Calculated properties

MgCdZn2TeS3 (space group Cm)
functional: DFT (LDA)
volume: 23 Å³/atom

LuSbO4 (space group C2/c)
functional: r2SCAN+D3(BJ)-ATM
volume: 12 Å³/atom

CsRb3K2As2 (cesium rubidium potassium arsenide) (space group P3m1, trigonal), external pressure of 3 GPa
functional: DFT-r2SCAN
volume: 35 Å³/atom

PtS3Se3Ti2 (space group P3m1, trigonal)
functional: rVV10
volume: 21 Å³/atom

LiI (lithium iodide) (space group P-3m1, trigonal), +0.5% [1-100] uniaxial strain
functional: rVV10
volume: 32 Å³/atom
experiment: unstrained LiI (Fm-3m): volume = 27.00 Å³/atom (diffraction)

Ga3AlBAs5 (space group R3m)
functional: PET-MAD-S 1.6 (machine-learned potential)
volume: 21 Å³/atom

Mg5ZnO6 (magnesium zinc oxide) (space group P-3m1, trigonal), (0001)-plane biaxial strain: +0.75%
functional: DFT-PBEsol
volume: 10 Å³/atom

BiCdLi2MgSb (space group Pmm2, orthorhombic)
functional: r2SCAN+D3(BJ)
volume: 25 Å³/atom

Ti2IrCo5 intermetallic (space group Amm2, orthorhombic)
functional: DFT-HSE06
volume: 12 Å³/atom

RhPd5 intermetallic (space group P4/mmm, tetragonal), (100)-plane biaxial strain: -3%
functional: r2SCAN+D3(BJ)-ATM
volume: 14 Å³/atom

HNaS (space group Cmcm, orthorhombic)
functional: DFT-r2SCAN
volume: 17 Å³/atom

SnGe2 (tin germanide) (space group P-3m1, trigonal), (0001)-plane biaxial strain: +1%
functional: DFT (LDA)
volume: 26 Å³/atom

BiCsLi4RbSb (space group Pmm2, orthorhombic), external pressure of 8 GPa
functional: vdW-DF2
volume: 25 Å³/atom

ordered Ti0.2Zr0.8 (space group I4/m, tetragonal)
functional: DFT-HSE06
volume: 22 Å³/atom

FeAlGe (iron aluminum germanide) (space group P4/nmm, tetragonal)
functional: DFT (LDA)
volume: 14 Å³/atom

Ag2MgSiTe4 (space group I-42m, tetragonal), (100)-plane biaxial strain: -1%
functional: DFT-PBEsol
volume: 30 Å³/atom

Cu2InGaTe4 (copper indium gallium telluride) (space group I-42m, tetragonal), (001)-plane biaxial strain: +0.5%
functional: DFT-HSE06
volume: 29 Å³/atom

Li3H3N2 (space group Pm)
functional: r2SCAN+D4
volume: 8 Å³/atom

Ru2Pt3 intermetallic (space group R-3m, rhombohedral), (0001)-plane biaxial strain: +0.8%
functional: DFT-HSE06
volume: 15 Å³/atom

Pt3Cu (space group Cmmm)
functional: PET-OMat-S (machine-learned potential)
volume: 15 Å³/atom

CdGeS4SnZn (space group Pm, monoclinic)
functional: DFT-PBEsol
volume: 22 Å³/atom

Ba3In2O6 (space group I4/mmm), -1% uniaxial strain along [110]
functional: DFT-r2SCAN
volume: 17 Å³/atom
experiment: unstrained Ba3In2O6 (I4/mmm): volume = 17.29 Å³/atom (diffraction)

Nb6CN5 (space group P-6m2)
functional: optB88-vdW
volume: 11 Å³/atom

h-BN-type MgO
functional: r2SCAN+D4
volume: 11 Å³/atom
experiment: MgO (Fm-3m): volume = 9.33 Å³/atom (diffraction)